Simulation summary

With DFT (PBEsol), we obtain for Sn₄CdS₅ in I4̄m2 a volume of 30.0 Å³ per atom.
Calculations on Zn₂Hg₂Se₃Te in Pm (pressurized to 2 GPa) with DFT (PBEsol) yield a volume of 25.9 Å³ per atom.
With rev-vdW-DF2, we obtain for PtNiO4 in C2/m (-2% biaxial strain in the (100) plane) a volume of 10.8 Å³ per atom.
Calculations on gadolinium antimonide in I4/mmm with r2SCAN meta-GGA yield a volume of 30.8 Å³ per atom. Experimentally, GdSb (Fm-3m) has a volume of 30.04 Å³/atom (diffraction).
With PET-OMat-S (machine-learned potential), we obtain for tetragonal TlS in I4/mcm a volume of 27.7 Å³ per atom. As measured, it has a volume of 25.76 Å³/atom (diffraction).
With PBEsol+D3(BJ), we obtain for Zn₂PCl in P3m1 a volume of 20.6 Å³ per atom.
With PET-MAD-S 1.6 (machine-learned potential), we obtain for Li2Sr2Mg2O5 in P-3m1 a volume of 11.7 Å³ per atom.
With rev-vdW-DF2, we obtain for ReSeTe in P6̄m2 a volume of 22.8 Å³ per atom.
With MS2, we obtain for rock-salt rubidium chloride (pressurized to 1 GPa) a volume of 34.2 Å³ per atom. As measured, RbCl (Fm-3m) at ambient pressure has a volume of 35.60 Å³/atom (diffraction).
Calculations on Ba₂SnTiO₆ in Amm2 with DFT (PBEsol) yield a volume of 13.5 Å³ per atom.
Calculations on zinc-blende mercury selenide with r²SCAN+D3(BJ) yield a volume of 29.2 Å³ per atom. When it is measured, the volume is 27.98 Å³/atom (diffraction).
Calculations on TiTa in Cmmm with DFT-LDA yield a volume of 16.5 Å³ per atom.